With DD-r2SCANH, we obtain for C7H6ClNO2 (No. 2) (external pressure of 1.5 GPa) a computed band gap of 6.09 eV.
Calculations on PdTe2 (No. 205) with PET-MAD-S 1.6 (machine-learned potential) yield a bulk modulus of 66 GPa. Experiment gives PdTe2 (trigonal layered CdI2-type, P-3m1) a bulk modulus of 62.9 GPa (powder, 300 K, high-pressure XRD).
With MACE-MPA-0 (machine-learned potential), we obtain for V8Mo (No. 139) (remark: without LO-TO splitting) a top optical phonon of 264 cm⁻¹.
Calculations on Fe2AlS2 (I4/mmm) with SCAN (remark: doubtful: it includes the strain energy of another functional's geometry) yield an energy of formation of -0.02 eV per atom.
Calculations on Bi4S3 (No. 166) with LAK yield a density of states within about 0.4 eV of the Fermi level of 0.134 states/eV per atom.
With LDA, we obtain for Hf2CoSi2 (No. 12) a computed band gap of 0.00 eV.
With PBEsol, we obtain for NpNi2Si2 (I4/mmm) (+1.5% biaxial strain in the (110) plane) (remark: doubtful) an energy relative to the unstrained cell of 4.925 meV/atom and a mean in-plane stress, positive in tension of 3.565 GPa.
Calculations on ordered GaSb0.5PAs0.5 (No. 25) with TM yield a density of states within about 0.4 eV of the Fermi level of 0.419 states/eV per atom.
With MACE-MPA-0 (machine-learned potential), we obtain for LaCe2Sn3Bi6 (No. 12) (ε_[010] = +1%, uniaxial) a volume of 29.6 Å³ per atom.
Calculations on SrCuGe (No. 194) with HSEsol yield a density of states within about 0.2 eV of the Fermi level of 0.474 states/eV per atom, a shear modulus (Hill average) of 13.56 GPa, a Young's modulus (Hill average) of 37.77 GPa, an elastic constant C11 of 88.45 GPa, an elastic constant C12 of 84.32 GPa and an elastic constant C13 of 24.77 GPa.
With PBEsol, we obtain for FePt3Co12 (No. 123) an energy of formation of -0.02 eV per atom.
With r2SCAN, we obtain for CaIn2SiO6 (Cc) (-3.6% biaxial strain in the (001) plane) a longest distance from O to its first shell of neighbours of 2.486 Å and a strain normal to the (001) plane of 2.786 %.